First-principles data

1. Si5C3SnGe (Cm): DFT-PBEsol density of states within about 0.4 eV of the Fermi level 0.168 states/eV per atom
2. tetragonal As2In3Sb (I-4m2, No. 119), Se_Sb, 1/5 substitution: DFT (r2SCAN) (remark: doubtful) substitution energy -0.66 eV
3. rhombohedral As3Sn4(10-11) surface (R-3m, No. 166), 3.6 Å slab: DFT-PBE work function 4.39 eV
4. Al (R-3m): DFT (r2SCAN) density of states within about 0.4 eV of the Fermi level 0.203 states/eV per atom
5. Ga4PAs2Sb (Cm): MACE-MPA-0 (machine-learned potential) volume 24.3 Å³ per atom
6. CsErSe3S (Aem2): MACE-MPA-0 (machine-learned potential) (remark: not the ground state) volume 28.8 Å³ per atom
7. ScRuP (P-62m), S substituting for P (next to 6 Ru and 3 Sc), 16.7% S: WC density of states within about 0.4 eV of the Fermi level 0.437 states/eV per atom
8. trirutile-type F6Li2Ti, Fe_Ti, 1/4 substitution: DFT-PBE substitution energy 7.55 eV
9. orthorhombic Hf2N4NbZr (Cmmm, No. 65), V_N^{×} (next to 4 Hf, 1 Nb and 1 Zr), 32-atom cell, chemical potentials of the pure elements: DFT (r2SCAN) (remark: doubtful) formation energy 3.08 eV
10. As2Se3, atomically thin sheet: DFT (r2SCAN) ionization energy 5.19 eV
11. hexagonal ReB2 (P63/mmc), (10-10) surface, 10.1 Å film: DFT-PBE surface energy 3.20 J/m²
12. orthorhombic Al3GaN4 (C222, No. 21), V_N^{×} (next to 2 Al and 2 Ga), -2.4% biaxial strain in the (110) plane (cubic {100}), 32-atom supercell: DFT-PBEsol (remark: doubtful) net spin moment of the cell 0.186 μB, largest spin moment on one atom 0.024 μB
13. rhombohedral Al2AsP(11-20) surface (R3m, No. 160), 9.9 Å slab: DFT-PBEsol mean distance to the nearest neighbour 2.368 Å, distance between the film's outermost nuclei 8.485 Å, shortest distance between two atoms 2.319 Å
14. orthorhombic Si2TiV (Cmmm, No. 65), Y_V, 1/8 substitution: MACE-MPA-0 (machine-learned potential) substitution energy -1.72 eV
15. rhombohedral GeSeSnTe (R3m, No. 160), Te_Se^{×}, periodic cell with 28 atoms: rev-vdW-DF2 calculated widest gap near the Fermi level 0.409 eV, calculated gap between filled and empty levels 0.409 eV
16. alpha-ClCs (Pm-3m, No. 221): DFT (LDA) volume 31.1 Å³ per atom; vs observed: volume 35.04 Å³/atom (diffraction)